Simulation summary

| Crystal | Symmetry | System | Theory | Remark | Result | experiment |
|---|---|---|---|---|---|---|
| monoclinic Cs2Ga2As2O | C2/m, #12 | applied [100]–[010] shear of +4.5% | LDA | - | total energy per atom referenced to zero strain 4.149 meV per atom; shearing stress 1.177 GPa | - |
| tetragonal iron sulfide Fe5S4 | I4/m, #87 | - | r2SCAN+rVV10 | - | net magnetic moment μ 1.9 μB per atom | - |
| epsilon-indium monoselenide | P-6m2, #187 | - | r2SCAN+D3(BJ) | without LO-TO splitting | highest Γ-point phonon frequency 229 cm-1 | highest zone-centre phonon 226 cm⁻¹ (Raman scattering) |
| In2GaP3 | Cmc21 | - | PET-MAD-S 1.6 (machine-learned potential) | - | bulk modulus B 69 GPa | - |
| triclinic calcium lead gallium oxide CaPb3Ga4O10 | P1, #1 | - | r²SCAN | without LO-TO splitting | highest Γ-point phonon frequency 783 cm-1 | - |
| tetragonal LaScPt2Zn intermetallic | I-4m2, #119 | - | PET-OMAD-S (machine-learned potential) | without LO-TO splitting | highest Γ-point phonon frequency 235 cm-1 | - |
| orthorhombic CsK3H3Br | Pmmm, #47 | - | r²SCAN | doubtful | directional harmonic mean hole mass ⟨1/m_h*⟩⁻¹ 2.317 m0 | - |
| tetragonal Y4CuZn intermetallic | P4/mmm, #123 | in the unit cell of Y4AgZn | LDA | - | electronic DOS in a window of about ±0.2 eV centered on the Fermi energy 1.330 states/eV per atom | - |
| LaNi2Ga | R-3m | on the lattice of LaNi2Si | PBEsol | - | phonon-limited in-plane resistivity ρ_ab at room temperature 21.86 μΩ·cm; phonon contribution to the c-axis resistivity at room temperature 47.20 μΩ·cm; dimensionless electron–phonon coupling λ_el-ph 0.659; electron mean free path at room temperature 4.280 nm | - |
| hexagonal lanthanum copper silicide LaCuSi | P6_3/mmc, #194 | -1.5% uniaxial strain parallel to [11-20] | PET-OMat-S (machine-learned potential) | - | volume 21 Å³/atom | unstrained LaCuSi (P63/mmc): volume 21.41 Å³/atom (diffraction) |
| cubic Mn3Ni intermetallic | Pm-3m, #221 | - | r²SCAN | doubtful | volume 10 Å³/atom | - |
| FeSi | Pm-3m | -2% biaxial strain in the (110) plane | TPSS | - | mean Fermi speed 1.613 10⁵ m/s; total energy per atom referenced to zero strain 12.81 meV per atom; mean in-plane normal stress in the tension-positive convention -10.54 GPa | - |
| cubic ruthenium aluminum silicide Ru2AlSi | Fm-3m, #225 | - | LDA | - | electronic DOS in a window of about ±0.2 eV centered on the Fermi energy 0.436 states/eV per atom; mean Fermi speed 6.036 10⁵ m/s | - |
| monoclinic Bi2SbAsSe2Te4 | Pm, #6 | - | r2SCAN0 | - | theoretical VBM–CBM gap 1.3 eV | - |
| IrPtSn4 | P4/mmm | +1.6% biaxial strain in the (001) plane | SG4 | without LO-TO splitting | highest Γ-point phonon frequency 194 cm-1 | - |
| rhombohedral ordered In0.25Ga0.75P0.25As0.75 | R3m, #160 | +3% axial strain along [1-100] at fixed cross-section | HSE06 | - | theoretical lowest direct bandgap 0.626 eV | - |
| BAlN2 | R3m | - | PBEsol | - | volume 8 Å³/atom | - |
| V5W3 | Cmmm | - | HSE06 | - | theoretical VBM–CBM gap 0.0 eV | - |
| orthorhombic Hf2CuNi intermetallic | Amm2, #38 | - | r2SCAN+rVV10 | - | volume 16 Å³/atom | - |
| ZrSc7As4 | I-42m | - | HSE06 | - | theoretical VBM–CBM gap 0.0 eV | - |
| monoclinic hafnium tantalum vanadium carbide Hf2TaV3C4 | C2, #5 | - | r2SCAN+D3(BJ) | - | electronic DOS in a window of about ±0.4 eV centered on the Fermi energy 0.350 states/eV per atom; mixing enthalpy with respect to Immm HfV2C2 and Immm HfTa2C2 21.46 meV per atom | - |
| orthorhombic potassium niobate | - | +2.4% (001) biaxial strain, out-of-plane dimension fixed | WC | - | total energy per atom referenced to zero strain 16.99 meV per atom; mean in-plane normal stress in the tension-positive convention 8.228 GPa | - |
| hexagonal PtCu2 intermetallic | P-62m, #189 | - | r2SCAN+rVV10 | - | electronic DOS in a window of about ±0.2 eV centered on the Fermi energy 0.399 states/eV per atom | - |
| trigonal lithium strontium copper fluoride LiSrCuF6 | P312, #149 | +2.25% axial strain along [1-100] at fixed cross-section | SevenNet-0 (machine-learned potential) | - | lowest zone-center optical phonon frequency (negative if imaginary) 85.36 cm-1 | - |
| monoclinic InSeO3F | P2_1/m, #11 | - | HISS | - | theoretical VBM–CBM gap 5.3 eV | - |
| rhombohedral MgSc2SiO6 | R-3, #148 | - | PBEsol | - | electron band mass 1.69 m0 | - |
| Sc4PSe3 | Pm-3m | +1% biaxial strain in the (111) plane | PET-OMAD-S (machine-learned potential) | - | volume 19 Å³/atom | - |
| monoclinic ordered TaTe1.25Se0.75 | Cm, #8 | - | optB86b-vdW | doubtful: it includes the strain energy of another functional's geometry | E_form -0.5 eV atom⁻¹ | - |
| tetragonal ordered Mg0.25Cd0.5Hg0.25Se | I-42m, #121 | biaxial ε_∥ = +2.4%, (001) plane | r²SCAN | - | lowest zone-center optical phonon frequency (negative if imaginary) 35.87 cm-1 | - |
| tetragonal VPd intermetallic | P4/mmm, #123 | - | PET-OMat-S (machine-learned potential) | without LO-TO splitting | highest Γ-point phonon frequency 230 cm-1 | - |
| monoclinic H2Sn2SOI2 | Cm, #8 | - | DSH | - | theoretical lowest direct bandgap 3.002 eV | - |
| tetragonal ordered Ga0.6Al0.4N | I-4m2, #119 | - | TPSS | - | theoretical VBM–CBM gap 2.4 eV | Ga0.6Al0.4N (alloy, wurtzite, P63mc): band gap 4.22 eV (film, 295 K, optical transmission) |